- SnSb4Te7 (space group P-3m1): r2SCAN+rVV10 lattice constant a 4.322 Å, lattice constant c 24.29 Å, density 6.333 g/cm³, mean distance to the nearest neighbour 3.054 Å [measured: a = 4.313, c = 23.796 Å (hexagonal, tetradymite-like layered, XRD)]
- TaMo3Se6Te2 (space group Cm), +2% uniaxial strain along [100]: r2SCAN+D3(BJ) lattice constant a 27.65 Å, lattice constant b 3.392 Å, lattice constant c 5.880 Å, density 7.392 g/cm³, mean distance to the nearest neighbour 2.572 Å, shortest distance from Mo to its first shell of neighbours 2.531 Å
- Ni2ZnLu2 (space group Immm), [100] axis strained uniaxially by -4.5%: DFT (r2SCAN) lattice constant a 3.943 Å, lattice constant b 5.374 Å, lattice constant c 8.012 Å, density 10.42 g/cm³, mean distance to the nearest neighbour 2.582 Å, shortest distance from Lu to its first shell of neighbours 2.800 Å
- Ni4Co2FeMn (space group Pmm2), ε_biax = -4.5% in the (001) plane: DFT (r2SCAN) lattice constant a 3.352 Å, lattice constant b 3.406 Å, lattice constant c 7.503 Å, density 8.982 g/cm³, mean distance to the nearest neighbour 2.390 Å, shortest distance from Mn to its first shell of neighbours 2.390 Å
- Tl2VF4 (space group I4/mmm), ε_biax = -2% in the (110) plane: DFT (r2SCAN) lattice constant a 4.144 Å, lattice constant c 13.67 Å, density 7.583 g/cm³, mean distance to the nearest neighbour 2.249 Å, shortest distance from V to its first shell of neighbours 2.060 Å, longest distance from V to its first shell of neighbours 2.072 Å
- PdHfSi (space group Pnma), ε_biax = -3% in the (001) plane: DFT (r2SCAN) lattice constant a 6.366 Å, lattice constant b 3.754 Å, lattice constant c 7.734 Å, density 11.25 g/cm³, mean distance to the nearest neighbour 2.530 Å, shortest distance from Pd to its first shell of neighbours 2.462 Å [measured: PdHfSi (Pnma): a = 6.57, b = 3.874, c = 7.565 Å (diffraction, on the paper's own axes)]
- Ti3RuCoCu (space group I4/mmm), -0.75% biaxial strain in the (001) plane: DFT (r2SCAN) lattice constant a 4.267 Å, lattice constant c 18.48 Å, density 7.249 g/cm³, mean distance to the nearest neighbour 2.618 Å, shortest distance from Cu to its first shell of neighbours 2.649 Å, longest distance from Cu to its first shell of neighbours 3.087 Å
- HfV2Sn3 (space group Cmcm): DFT (PBE) lattice constant a 3.331 Å, lattice constant b 10.65 Å, lattice constant c 13.66 Å
- Al5Ru6Ti (space group Cmmm): DFT (r2SCAN) lattice constant a 4.241 Å, lattice constant b 12.69 Å, lattice constant c 6.008 Å, density 8.108 g/cm³, mean distance to the nearest neighbour 2.582 Å
- Mn2HfAsP (space group P4/mmm): DFT (r2SCAN) lattice constant a 3.890 Å, lattice constant c 9.097 Å, density 9.513 g/cm³, mean distance to the nearest neighbour 2.363 Å
- MoCoGaC (space group P-3m1): DFT (r2SCAN) lattice constant a 2.940 Å, lattice constant c 12.52 Å, density 8.385 g/cm³, mean distance to the nearest neighbour 2.156 Å, shortest distance from Mo to another atom 2.111 Å
- C5H6N4O (space group P2_1): HSE06+D3 lattice constant a 3.749 Å, lattice constant b 10.44 Å, lattice constant c 14.77 Å, density 1.591 g/cm³, mean distance to the nearest neighbour 1.131 Å, β of the conventional cell 94.13 ° [measured: a = 3.78, b = 10.572, c = 15.039 Å (single crystal, 295 K, single-crystal X-ray diffraction, on the paper's own axes)]
- Tl2BaO4 (space group Cmcm), [001] axis strained uniaxially by +1.5%: DFT (r2SCAN) lattice constant a 3.523 Å, lattice constant b 11.32 Å, lattice constant c 11.11 Å, density 9.146 g/cm³, mean distance to the nearest neighbour 2.285 Å, shortest distance from Ba to its first shell of neighbours 2.633 Å
- Al2Mg3SiO8 (space group Cm), ε_biax = +1% in the (010) plane: DFT (r2SCAN) lattice constant a 16.79 Å, lattice constant b 2.992 Å, lattice constant c 5.601 Å, density 3.354 g/cm³, mean distance to the nearest neighbour 1.845 Å, shortest distance from Mg to its first shell of neighbours 1.888 Å
- GaKBr6 (space group P1), [001] axis strained uniaxially by -3%: DFT (r2SCAN) lattice constant a 6.425 Å, lattice constant b 6.764 Å, lattice constant c 7.149 Å, density 3.236 g/cm³, mean distance to the nearest neighbour 2.490 Å, shortest distance from K to its first shell of neighbours 3.396 Å
- C14H4Br10 (space group P-1), at 1 GPa: HSE06+D3 lattice constant a 7.666 Å, lattice constant b 7.955 Å, lattice constant c 9.014 Å, density 3.394 g/cm³, mean distance to the nearest neighbour 1.499 Å, shortest distance from H to its first shell of neighbours 1.089 Å [measured: C14H4Br10 (P-1): a = 7.864, b = 7.97, c = 9.116 Å (273 K, X-ray diffraction, on the paper's own axes)]